Simulation summary

compound  symmetry  functional  volume [Å³/atom]  expt.
USi3  Pm-3m  r²SCAN-L  16.3  volume 16.36 Å³/atom (diffraction)
rocksalt LaN  -  PET-MAD (a learned potential that was trained on r²SCAN), at its own relaxed structure and not DFT's  17.9  volume 18.30 Å³/atom (diffraction)
LuCd4O(BO3)3  Cm  optB88-vdW  11.9  volume 11.77 Å³/atom (293 K, diffraction)
α-Bi2O3  P21/c  r2SCAN  16.7  volume 16.51 Å³/atom (diffraction)
cubic BaSnO3  Pm-3m  r2SCAN  14.1  volume 13.87 Å³/atom (diffraction)
YAG (Y3Al5O12)  Ia-3d  RPBE  11.4  volume 10.80 Å³/atom (293 K, diffraction)
beta-Ga2O3  C2/m  PBEsol, at 300 K with vibrations, on the crystal relaxed again in that  10.7  volume 10.44 Å³/atom (273 K, diffraction)
orthorhombic CoP  -  rVV10  11.8  volume 11.66 Å³/atom (diffraction)
Th3Si2  P4/mbm  AM05  24.7  volume 25.50 Å³/atom (diffraction)
α-FeP4  P2_1/c  LDA  13.8  FeP4 (C2221): volume 14.13 Å³/atom (diffraction)
alpha-V2C  -  RPBE  11.1  volume 10.99 Å³/atom (diffraction)
scheelite-type ZrGeO4  -  r²SCAN, at 300 K with vibrations  10.6  volume 10.41 Å³/atom (diffraction)